vacancy-ordered double perovskite SnCs2Cl6, neutral missing Cl atom, 36-atom supercell by PBEsol (remark: doubtful) => net spin moment of the cell 0.999 μB
Zn5SeTe4 (I-4), (100) surface, 4.7 Å film by HSE06@PBE => ionization energy 6.10 eV
Pb3S2Se (Immm), (001) surface, 12.7 Å film by LDA => ionization energy 4.54 eV
GeS (R3m), (11-20) surface, 7.5 Å film by HSE06@PBE => electron affinity 3.77 eV; vs experiment: GeS (Pnma): electron affinity 4.11 eV (photoemission ionisation energy minus band gap)
rhombohedral alite (Ca3SiO5) by PBEsol => formation energy -3.08 eV per atom; vs experiment: formation enthalpy -700.6 kcal/mol (hatrurite)
tetragonal SrTiO3 (I4/mcm) by PBEsol => mean electronic relative permittivity 6.374, long-wavelength refractive index (mean over directions) 2.525, birefringence (extraordinary less ordinary index) 0.006; vs experiment: SrTiO3 (Pm-3m): electronic permittivity 6.1 (refractive index squared); SrTiO3 (phase not stated): refractive index 2.38 (4.2 to 300 K), size of the birefringence 0.0024 (single crystal, fully 18O-substituted, approximate low-temperature maximum, under 1.40 kV/cm along [110], rotating analyzer)
Mn4MgO6 (#2), Fe dopant on a Mn site (site 1 of 2), 1-in-12 replacement by r2SCAN+rVV10 (remark: doubtful: it includes the strain energy of another functional's geometry) => substitution energy 1.27 eV
AlGaSbP (#8) by PET-OMAD-S (machine-learned potential) => shear modulus (Hill average) 33.26 GPa, Young's modulus (Hill average) 84.68 GPa, highest zone-centre vibration of the computed cell 428.7 cm⁻¹, energy of mixing from GaAlP2 and GaAlSb2 in the Cm structure 53.17 meV/atom, Poisson's ratio (Hill average) 0.273, Vickers hardness (empirical estimate) 5.022 GPa
ordered Al0.5Ga0.5As (#156) by PBEsol => volume 22.7 Å³ per atom
GaAlP2 (P-4m2), (100) surface, 9.7 Å film by PBEsol+D3 => ionization energy 5.55 eV
sinoite (Si2N2O), (010) slab, slab thickness = 11.1 Å by SCAN => electron affinity 3.41 eV
ordered Mg0.25Zn0.75O (#38), neutral missing O atom (next to 2 Mg and 2 Zn), 32-atom supercell by PBE0@PBE => calculated widest gap near the Fermi level 3.154 eV, calculated gap between filled and empty levels 3.154 eV; vs experiment: Mg0.25Zn0.75O (alloy, P63mc): band gap 3.83 eV (film, optical absorption)
Ge3C(11-20) surface (#187), slab thickness = 5.5 Å by PBE+D3(BJ) (remark: doubtful) => density of states within about 0.2 eV of the Fermi level 0.220 states/eV per atom
Zn2MgO3 (#156), neutral missing O atom (site 5 of 6), 36-atom supercell by PBEsol => mean outward shift of the defect site's first shell of neighbours -0.217 Å, largest shift of a host atom 0.319 Å
Ni6FeMn (#123) by PBE+rVV10L => magnetic moment 1.21 μB per atom
Si2CGe (#160), B dopant on a C site, 1-in-7 replacement by PBEsol => density of states within about 0.4 eV of the Fermi level 0.206 states/eV per atom
TiTaAl4 (Amm2) by MS2 => density of states within about 0.4 eV of the Fermi level 0.414 states/eV per atom
Rh2O3(II)-type Al2O3(100) surface, slab thickness = 7.1 Å by LDA => electron affinity 2.38 eV; vs experiment: Al2O3 (phase not stated): electron affinity 1.92 eV
GaIn3Te2Se2 (#156), neutral antisite Te on the Se sublattice (site 2 of 2), pure-element reservoirs, 32-atom supercell by PBE+D3(BJ) => formation energy 0.45 eV
gamma-brass Cd8Au5, neutral missing Cd atom (11-fold site), 26-atom supercell, Cd-rich conditions by PBE+D3(BJ) (remark: doubtful: it includes the strain energy of another functional's geometry) => formation energy 0.68 eV
FeB-type HfSi (Pnma), (100) surface, 6.8 Å film by PBEsol => surface energy 2.65 J/m²
Pb2LaNbS2O4 (Pmm2) by PBE (remark: doubtful: it includes the strain energy of another functional's geometry) => energy of mixing from Pb2LaNbO6 and Pb2LaNbS6 in the Pmm2 structure 148.4 meV/atom
WCu2P2Cl2, neutral missing P atom in a sheet, pure-element reservoirs, 28-atom supercell by r2SCAN => formation energy 1.56 eV
Mo8V2Ge3Si3 (#5), neutral missing Mo atom (13-fold site), pure-element reservoirs, 32-atom supercell by r2SCAN+rVV10 (remark: doubtful: it includes the strain energy of another functional's geometry) => formation energy 1.81 eV
SbAs7 (#6), Ge dopant on an As site (site 7 of 7), 1-in-28 replacement by PBE+D3(BJ) => substitution energy -0.03 eV
ordered Hf0.5Zr0.5Cl4 (#3) by PBE+D3(BJ) => shear modulus (Hill average) 6.49 GPa, Young's modulus (Hill average) 16.40 GPa, highest zone-centre vibration of the computed cell 392.5 cm⁻¹, energy of mixing from HfCl4 and ZrCl4 in the P2/c structure -0.098 meV/atom, Poisson's ratio (Hill average) 0.264
Sn3Pb5Se8 (#10), neutral antisite Se on the Pb sublattice (site 3 of 3), 32-atom supercell by PBEsol (remark: doubtful) => net spin moment of the cell 0.246 μB, largest spin moment on one atom 0.068 μB
AlN by HSE06@PBE => calculated smallest direct gap 5.467 eV; vs experiment: band gap 6.2 eV (adamantine, 300 K)
Hf3SiO8(100) surface (#65), slab thickness = 9.9 Å by r2SCAN (remark: doubtful: it includes the strain energy of another functional's geometry) => surface energy 1.43 J/m²
TiZr2HfN4 (#10) by PBE => formation energy -1.80 eV per atom
alpha-MoO3 (#62), isolated sheet, 2-layer slab by rev-vdW-DF2 => hole mass (harmonic mean over directions) 1.195 m_e
B2 AlNi(110) surface (#221), slab thickness = 16.4 Å by PBE => work function 4.77 eV; vs experiment: work function 4.81 eV (CsCl structure (B2), (110) face, photoemission low-energy cutoff)